Calculated properties

HSE12 run on Sc2HfTe4 in Cmmm finished: calculated Eg = 0.00 eV
PET-MAD-S 1.6 (machine-learned potential) run on ordered Mg0.5Zn0.5Se in R-3m, (0001) in-plane biaxial strain of +2%, no out-of-plane cell relaxation finished: ΔE vs. the undeformed cell = 8.159 meV/atom, mean biaxial stress (tension positive) = 3.174 GPa
vdW-DF3-opt1 run on W2MoRu in Fm-3m finished: ΔEf = 0.17 eV per atom
PBEsol run on Zr2Co2Au in Immm finished: average volume per atom = 15.9 A^3/atom
rSCAN run on ZrNbAl4 in F-43m finished: DOS near EF (about ±0.2 eV) = 0.370 states/eV per atom
HSE06 run on SrAlSi in I41md finished: DOS near EF (about ±0.2 eV) = 0.333 states/eV per atom
r2SCAN run on Cs2BaCaZnSe4 in Cm, (010)-plane biaxial strain: +2% (remark: without LO-TO splitting) finished: highest optical phonon frequency at Γ = 257 cm^-1
PBEsol run on Ba2ScSbO6 in Fm-3m (remark: without LO-TO splitting) finished: highest optical phonon frequency at Γ = 740 cm^-1
PBEsol run on ordered Zn0.5Cd0.5At2 in P2221, superlattice with a 2 + 2 repeat finished: ΔEf = -0.57 eV per atom
PBEsol run on GaBAs2 in P-4m2, under an applied pressure of 3 GPa (remark: doubtful: two programs disagree under PBEsol) finished: c-axis phonon thermal conductivity κph at T = 300 K = 48.73 W m⁻¹ K⁻¹
r2SCAN run on Rb2Sc2F4Br3Cl in I4mm, -1.5% biaxial strain in the (001) plane finished: lowest zone-center optical phonon frequency (negative if imaginary) = -46.49 cm^-1, relative permittivity εr (electronic contribution, averaged over directions) = 2.783, mean long-wavelength refractive index = 1.668, signed birefringence (nε − nω) = 0.167
PET-MAD-S 1.6+D3(BJ) (machine-learned potential) run on In3Se2SF3 in R32 finished: ΔEf = -1.50 eV per atom
HSE06 run on Hf2TiN in Immm finished: lowest zone-center optical phonon frequency (negative if imaginary) = 132.3 cm^-1
rVV10 run on iron metagermanate in Pmma finished: calculated Eg = 0.00 eV
LDA run on pyrite-type germanium dioxide finished: calculated Eg = 1.33 eV [measured: GeO2 (rutile, P42/mnm): band gap = 4.68 eV (10 K, optical absorption)]
r2SCAN run on In4BSb5 in Imm2, (001)-plane biaxial strain: +1% finished: average volume per atom = 31.6 A^3/atom
BEEF-vdW run on FeCoAl2 in Fm-3m, under an applied pressure of 15 GPa finished: average volume per atom = 10.9 A^3/atom
PBEsol run on ordered HgAl1.5Ga0.5Se2 in Cm (remark: doubtful) finished: me* = 0.28 mₑ
HSE06 run on CaZrPd2 in P4/mmm finished: DOS near EF (about ±0.2 eV) = 0.478 states/eV per atom
LDA run on Ta2Co in I4/mcm finished: DOS near EF (about ±0.4 eV) = 0.941 states/eV per atom
HSE06 run on ordered K0.5Rb0.5AlO2 in I-4 finished: calculated Eg = 5.68 eV
r2SCAN+D4 run on ordered Al0.25Ga0.75P0.25As0.25Sb0.5 in Pm finished: average volume per atom = 24.8 A^3/atom
G0W0+BSE run on seleninyl fluoride in Pca21, under an applied pressure of 2 GPa finished: exciton binding energy (lowest direct state) = 1.203 eV, first bright exciton energy EX = 5.352 eV, n(589 nm) with excitonic effects = 1.779
HISS run on TaW5 in Cmmm, -3.6% uniaxial strain along [001] finished: average volume per atom = 15.8 A^3/atom
PET-OMAD-S (machine-learned potential) run on Y3GaSe2 in Immm, (001)-plane biaxial strain: +1% (remark: without LO-TO splitting) finished: highest optical phonon frequency at Γ = 202 cm^-1
HSE06 run on strontium carbide in C2/c, at the lattice parameters of BaC2 finished: calculated Eg = 4.00 eV
PET-OMat-S (machine-learned potential) run on AgAl4 in R-3m, on the lattice of CoAl4 finished: lowest zone-center optical phonon frequency (negative if imaginary) = 89.39 cm^-1
TASK run on Ga7N3SbAs3 in R3 finished: me* = 0.08 mₑ
vdW-DF run on pseudocubic Si3P4 in P-43m finished: ΔEf = -0.12 eV per atom
r2SCAN run on Sr3CdIn2 in P4/mmm finished: DOS near EF (about ±0.2 eV) = 0.584 states/eV per atom, free-carrier plasma energy averaged over all directions = 5.070 eV, bare in-plane plasma frequency ωp,ab = 5.132 eV, unscreened plasma frequency along c = 4.943 eV, direction-averaged ρλ = 15.04 10⁻¹⁶ Ω m², ab-plane ρ × λ = 14.59 10⁻¹⁶ Ω m²
rSCAN run on iron monoaluminide in Pm-3m finished: DOS near EF (about ±0.2 eV) = 1.068 states/eV per atom, mean Fermi speed = 3.027 10⁵ m/s, degree of spin polarisation around EF = -82.72 %, largest local magnetic moment (spin contribution) = 0.869 μ_B [measured: ordered moment = 0 μB (for Fe)]
r2SCAN run on Mg2Hg2Se3Te in R3m, -2% biaxial strain in the (11-20) plane finished: lowest zone-center optical phonon frequency (negative if imaginary) = 17.39 cm^-1